DFT results

r2SCAN+rVV10 gives zircon-type NbBO4 a V/N of 8.8 A^3/atom. When it is measured, the volume is 8.81 Å³/atom (diffraction).
r²SCAN gives cubic RuCo2Mn in F-43m, #216 a V/N of 12.6 A^3/atom.
HSEsol gives orthorhombic Al2Se3 in Pca21, #29 a V/N of 26.5 A^3/atom. In the lab, Al2Se3 (Cc) shows a volume of 24.63 Å³/atom (diffraction).
r²SCAN predicts that CaThTa2O8 in P2 has a V/N of 13.0 A^3/atom.
r²SCAN predicts that orthorhombic NaLaC2O6 in Pmc21, #26 has a V/N of 12.0 A^3/atom.
r²SCAN predicts that SrCdGe in P63/mmc has a V/N of 27.2 A^3/atom.
r²SCAN gives rhombohedral Al3NiZr2 in R-3m, #166 a V/N of 16.6 A^3/atom.
r2SCAN+U gives monoclinic ReMn2Li3O6 in C2/m, #12 a V/N of 9.8 A^3/atom.
r²SCAN gives Na4Mn3H2S6 in Cm a V/N of 21.5 A^3/atom.
GGA-PBE predicts that trigonal Ho2O2Se in P-3m1, #164 has a V/N of 17.2 A^3/atom. As measured, it has a volume of 16.98 Å³/atom (diffraction).
r2SCAN+U predicts that MnCr2NbO8 in Imm2 has a V/N of 10.1 A^3/atom.
r2SCAN+rVV10 predicts that RbMn2CuSb2 in I4/mmm has a V/N of 27.9 A^3/atom.